Computed values

- Sn₂S₃Se in Pm, No. 6, constrained to the W₂S₃Se lattice: vdW-DF2 computed VBM–CBM gap 0.00 eV
- Zn2SnSiO6 in R3: PBE effective mass of electrons 0.24 m₀
- WMoO₆, freestanding sheet: PBE (remark: doubtful) ionization energy 8.75 eV
- NaFeO₂ in C2/m, No. 12, +0.5% equibiaxial strain in (100): PBE mean atomic volume 10.9 Å³ per atom; vs measured: unstrained NaFeO2 (Pna21): volume = 13.60 Å³/atom (diffraction)
- GeSi₇ in I4̄2m, No. 121, -1.5% equibiaxial strain in (001): SevenNet-0 (machine-learned potential) mean atomic volume 20.4 Å³ per atom
- B2 TiZn in Pm3̄m, No. 221, +1.6% equibiaxial strain in (001): PBEsol D_calc 6.255 g/cc, average nearest-neighbor distance 2.694 Å, shortest bond length from Zn to its first coordination sphere 2.694 Å, longest Zn–neighbour distance in the first coordination sphere 2.694 Å
- TiPdSi2 in P21/m, +1.6% biaxial strain in the (100) plane: PBE mean atomic volume 15.4 Å³ per atom
- γ-Fe₂SiO₄, constrained to the Pd₂SiO₄ lattice: PBEsol density of states within about 0.4 eV of the Fermi energy 0.471 states/eV per atom, spin polarisation of the electronic states near the Fermi level -99.98 %, maximum site-projected spin moment 3.594 μ_B; vs measured: unstrained Fe2SiO4 (fayalite, Pnma): ordered moment = 3.88 μB (for Fe, 10 K, M1 site, canted, neutron diffraction)
- YPb₃ in Pm3̄m, No. 221: r2SCAN single-crystal elastic constant C44 19.99 GPa, Hill-averaged Poisson ratio 0.418, longitudinal sound speed in the polycrystalline material 2.556 km/s, transverse acoustic velocity vT in polycrystalline form 0.959 km/s, Debye temperature from elastic wave velocities 105.8 K
- SnSSe in R3m, No. 160, constrained to the WSSe lattice: rev-vdW-DF2 density of states within about 0.2 eV of the Fermi energy 0.589 states/eV per atom, average Fermi velocity 7.024 10⁵ m/s
- MgZnSe₂ in P3m1, No. 156: PBE (remark: without LO-TO splitting) maximum zone-center phonon frequency (no LO-TO splitting) 282 cm⁻¹
- Cu in Fm-3m: vdW-DF K0 126 GPa; vs measured: bulk modulus = 140 GPa (fcc)
- TiVSi4 in F222: PBE mean atomic volume 13.4 Å³ per atom
- NbVO₅ in Cm, No. 8, 8 GPa: PBE computed VBM–CBM gap 1.58 eV
- GaAlO3 in R32: HSE06@PBE computed VBM–CBM gap 5.46 eV; vs measured: GaAlO3 (alloy, R-3c): band gap = 6.45 eV (film, XPS energy-loss onset)
- Zn₂SeTe in P3m1, No. 156, uniaxial strain ε = -3.6% along [0001]: PBE mean atomic volume 26.1 Å³ per atom
- B₃PAs₂ in Imm2, No. 44: PET-MAD-S 1.6 (machine-learned potential) (remark: without LO-TO splitting) maximum zone-center phonon frequency (no LO-TO splitting) 756 cm⁻¹
- Sn₇CuO₈ in Cm, No. 8: rev-vdW-DF2 D_calc 5.887 g/cc, average nearest-neighbor distance 2.155 Å, lattice constant a 6.919 Å, b 3.619 Å, length of lattice vector c 23.04 Å, conventional unit-cell parameter β 90.83 deg
- HfZrTiN₃ in P3m1, No. 156: LAK density of states within about 0.2 eV of the Fermi energy 0.344 states/eV per atom
- CoVSi₂ in Pmmm, No. 47: optB88-vdW mean atomic volume 12.1 Å³ per atom
- Hf₂Ta₂NbC₅ in R3̄m, No. 166, -2% equibiaxial strain in (0001): PBEsol density of states within about 0.2 eV of the Fermi energy 0.267 states/eV per atom, strain energy per atom 18.41 meV atom⁻¹, average in-plane stress (tensile positive) -13.06 GPa
- Nb₂O₅ in Pmmn, No. 59, uniaxial strain ε = +2% along [001]: CHGNet 0.3.0 (machine-learned potential) mean atomic volume 14.8 Å³ per atom; vs measured: unstrained Nb2O5 (C2/c): volume = 11.91 Å³/atom (diffraction)
- AgAl in P6̄m2, No. 187, uniaxial strain ε = +2.4% along [0001]: SevenNet-0 (machine-learned potential) (remark: without LO-TO splitting) maximum zone-center phonon frequency (no LO-TO splitting) 226 cm⁻¹
- BaSrGd4O8 in Pmc21: PBE+U magnetization M 0.00 μB/atom
- RuNiCu in Fmm2, at 5 GPa: PBE lattice constant a 2.717 Å, b 4.258 Å, length of lattice vector c 12.74 Å, D_calc 10.06 g/cc, average nearest-neighbor distance 2.465 Å, shortest bond length from Ru to its first coordination sphere 2.506 Å
- cubic perovskite CsSnI₃: PBE computed min. direct gap 0.196 eV
- GaAlN₂ in P3m1, No. 156: PBEsol computed VBM–CBM gap 2.73 eV
- Ta₅NbC₆ in C2/m, No. 12, uniaxial strain ε = -0.8% along [100]: PBEsol computed VBM–CBM gap 0.00 eV
- ScAlN2 in P-3m1: GW (G0W0 from PBEsol) computed min. direct gap 2.352 eV
- CdZnTe₂ in P3m1, No. 156, +2% biaxial (0001) strain at constant perpendicular cell length: PBE effective mass of electrons 0.06 m₀
- Hf₂RuN₃ in I4/mmm, No. 139: PET-OMat-S (machine-learned potential) K0 245 GPa
- InGa3Al2N6 in Cm, -1% biaxial strain in the (001) plane: r2SCAN computed min. direct gap 2.103 eV